Calculated properties

Within r2SCAN, Mg2ZnS3 [Cc] is found to have a density of 2.70 g/cm³, an energy above competing phases of 29 meV/atom and a cohesive energy of 3.70 eV/atom. NaSb [P21/c] was studied in HSEsol, where its volume equals 29.0 Å³/atom. Experiment gives it a volume of 29.80 Å³/atom (diffraction).